formula	space group	system	theory	remark	result	experimental value
NiTi2NbN5	Cm	-	r²SCAN	-	formation energy -1.1 eV/atom	-
GaSiO2(BO3)	P1	-	r²SCAN	-	theoretical least direct gap 2.88 eV	-
NiMnTi2N4	I-4m2	-	r²SCAN	-	largest atomic moment 3.38 μB; magnetisation 0.00 T; size of the spin polarisation at Fermi level 0.00 %; lead of parallel spins over the best other order -129 meV per magnetic atom	-
Ca8CoBi3N3	P4/mmm	-	r²SCAN+rVV10	the magnetic order is undecided	largest atomic moment 2.12 μB; magnetisation 0.00 T; size of the spin polarisation at Fermi level 0.00 %; lead of parallel spins over the best other order -1 meV per magnetic atom	-
PbMg2O4	R3m	light: lamp, lifetime: 1, gap: HSE06, bands: semilocal	HSE06, with r²SCAN's spin-orbit correction	-	theoretical band gap in the cell 1.57 eV	-
silicon ditelluride (SiTe2)	I-42d	-	r²SCAN	-	formation energy -0.1 eV/atom	-
gadolinium manganite (GdMnO3)	Pnma	-	r²SCAN+U	-	bulk modulus 165 GPa	bulk modulus 170 GPa (orthorhombic perovskite, powder, synchrotron XRD equation of state)
AgGa2As	Pm	-	r²SCAN+rVV10	-	theoretical band gap 0.0 eV	-